Mg3Y3AuSi2 (magnesium yttrium gold silicide) (space group P-62m); PET-MAD-S 1.6 (machine-learned potential); lowest ω_opt(Γ) (< 0 if imaginary) 94.96 1/cm
Ca3ZnTaNbO9 (space group P3m1); r2SCAN; formation energy per atom -2.98 eV atom⁻¹
CaLiSeF (space group P4/nmm); PBEsol; Voigt–Reuss–Hill shear modulus 33.64 GPa; Young's modulus E in the Hill approximation 83.86 GPa; elastic stiffness coefficient c11 115.9 GPa; elastic stiffness coefficient c12 21.65 GPa; elastic stiffness coefficient c13 34.15 GPa
hexagonal beta-CuCNS, -4.5% uniaxial strain along [11-20]; HSE06; calculated energy gap 3.35 eV [measured: unstrained CuCNS (P63mc): band gap = 3.6 eV]
HfGaB4 (hafnium gallium boride) (space group Immm); PBEsol; average volume per atom 9.7 Å³/atom
Ga2CS (space group I-42d); r2SCAN; formation energy per atom -0.30 eV atom⁻¹
titanite-type CaGe2O5 (space group C2/c), +5.4% shear strain between [100] and [010]; PBEsol0; calculated energy gap 5.25 eV
Co4Ga3Ge (space group R3); HSE06; calculated energy gap 0.00 eV